Calculated properties

We ran mBEEF on AuCu2VSe4 [P-42m] and found that its theoretical electronic band gap is 0.78 eV.
As measured, TiO2 (TiO2 (B), C2/m) has a band gap of 3.0 eV (n-type). When titanium dioxide-B ([001]–[010] shear strain: +0.75%) is calculated with mTASK, the theoretical electronic band gap is 3.88 eV.
When tetragonal V3Ta2NbC6 [P4mm] is calculated with PBEsol+DMFT, the theoretical electronic band gap is 0.00 eV.
As measured, unstrained Ti (P63/mmc) has a band gap of 0 eV (a metal, no gap). When α-titanium [P63/mmc] ((10-10) in-plane biaxial strain of +1.5%, no out-of-plane cell relaxation) is calculated with HSE03, the theoretical electronic band gap is 0.00 eV.